Calculated properties

Task: estimate the N12 result for Ir₂CoNi intermetallic (space group C2/m) (+0.75% uniaxial strain along [100]).
Answer: volume 12.5 Å³ per atom

Task: estimate the HSE03 result for TaAu2Ga (space group Cmmm).
Answer: volume 17.1 Å³ per atom

When BiTaO4 (Pnna) is measured, the volume is 13.72 Å³/atom (diffraction).
Q: What does SevenNet-l3i5 (machine-learned potential) give for bismuth orthotantalate (BiTaO₄) (space group Cm)?
A: The volume is 15.7 Å³ per atom.

Task: estimate the SevenNet-0 (machine-learned potential) result for GaAlBAs₃ (space group P3m1) (+3% biaxial strain in the (0001) plane).
Answer: volume 20.9 Å³ per atom

Task: estimate the rVV10 result for InAt₃ (space group C2/m).
Answer: volume 43.1 Å³ per atom

Task: estimate the HSE03+SOC result for ordered Rb₂S₀.₅Se₀.₅ (space group P4/mmm) (+0.5% biaxial strain in the (001) plane).
Answer: volume 41.8 Å³ per atom

Q: What does r2SCAN give for Ga4AsSb3 (space group P3m1)?
A: The volume is 27.3 Å³ per atom.

Experimentally, unstrained Mg2SiO4 (Pnma) has a volume of 10.34 Å³/atom (296 K, diffraction).
Q: What does PBEsol give for dimagnesium silicate (Mg₂SiO₄) (space group P-3m1) (+1% biaxial strain in the (0001) plane)?
A: The volume is 10.6 Å³ per atom.

Task: estimate the PET-OMat-S (machine-learned potential) result for calcium magnesium cadmium oxide (CaMg₂CdO₄) (space group Cmmm).
Answer: volume 12.1 Å³ per atom

In experiments on unstrained Ca3SiO (Pnma), the volume is 20.98 Å³/atom (diffraction).
Q: What does HSE06 give for Ca₃SiO (space group Imma) (+2% biaxial strain in the (001) plane)?
A: The volume is 21.5 Å³ per atom.

Task: estimate the HSE06 result for Al₃Co₂ intermetallic (space group P-3m1).
Answer: volume 13.2 Å³ per atom

Task: estimate the r2SCAN+D4 result for boron monoselenide (BSe) (space group R-3m) (remark: doubtful: the cell may not be fully relaxed).
Answer: volume 16.3 Å³ per atom

Q: What does PET-OMat-S (machine-learned potential) give for cesium copper fluoride (Cs₃CuF₆) (space group P-1) (at 4 GPa)?
A: The volume is 19.4 Å³ per atom.

As measured, unstrained LaH2 (Fm-3m) has a volume of 15.17 Å³/atom (diffraction).
Task: estimate the PBEsol result for fluorite-type lanthanum dihydride (+1% biaxial strain in the (110) plane).
Answer: volume 14.8 Å³ per atom

Q: What does HISS give for lead tin telluride (PbSn₄Te₅) (space group R-3m)?
A: The volume is 32.4 Å³ per atom.

Q: What does PBEsol give for LuZn₂In intermetallic (space group Fm-3m)?
A: The volume is 18.7 Å³ per atom.

Q: What does PBEsol give for HfSc₃In₄ intermetallic (space group I4/mmm)?
A: The volume is 21.3 Å³ per atom.

Experiment gives CdS (F-43m) a volume of 24.81 Å³/atom (diffraction).
Q: What does PBEsol give for hawleyite (cadmium(II) sulfide)?
A: The volume is 24.7 Å³ per atom.

Q: What does r2SCAN+SOC give for scandium hafnium vanadium phosphide (ScHfV₂P₂) (space group I4mm)?
A: The volume is 15.1 Å³ per atom.

Task: estimate the PBEsol result for NaSr₂InI₅Br (space group P1).
Answer: volume 42.0 Å³ per atom

In the lab, KCuO2 (Cmcm) shows a volume of 17.33 Å³/atom (diffraction).
Task: estimate the PBEsol result for potassium cuprate(III) (KCuO₂) (space group Cmcm).
Answer: volume 17.3 Å³ per atom

As measured, KZn4P3 (R-3m) has a volume of 20.19 Å³/atom (200 K, diffraction).
Task: estimate the PBEsol result for KZn4P3 (space group R-3m).
Answer: volume 19.3 Å³ per atom

Q: What does HISS give for zirconium gallium silicide (ZrGaSi) (space group P-6m2)?
A: The volume is 16.9 Å³ per atom.

Q: What does optPBE-vdW give for C14 Be₂V (space group P6₃/mmc)?
A: The volume is 9.8 Å³ per atom.

Q: What does r2SCAN give for barium lead zirconium oxide (BaPbZr₂O₆) (space group Imm2)?
A: The volume is 14.8 Å³ per atom.

Task: estimate the PET-MAD-S 1.6 (machine-learned potential) result for cesium bisulfide (CsHS) (space group I4mm).
Answer: volume 32.6 Å³ per atom

Task: estimate the r2SCAN result for gallium aluminum nitride (GaAl₂N₃) (space group I-4m2).
Answer: volume 10.7 Å³ per atom

Task: estimate the Tersoff (force field) result for ordered Si₀.₅Ge₀.₅ (space group P6₃mc).
Answer: volume 21.3 Å³ per atom

Experimentally, BiAsO4 (I41/a) has a volume of 12.58 Å³/atom (diffraction).
Task: estimate the PBEsol result for tetrarooseveltite (bismuth orthoarsenate).
Answer: volume 12.7 Å³ per atom

Task: estimate the LDA result for magnesium zinc mercury oxide (MgZn₄HgO₆) (space group C2).
Answer: volume 10.2 Å³ per atom

Q: What does PBEsol give for AgCu₂Al₄ intermetallic (space group I4/mmm)?
A: The volume is 15.3 Å³ per atom.

Task: estimate the BEEF-vdW result for Y2In2Se3S3 (space group Cm).
Answer: volume 29.0 Å³ per atom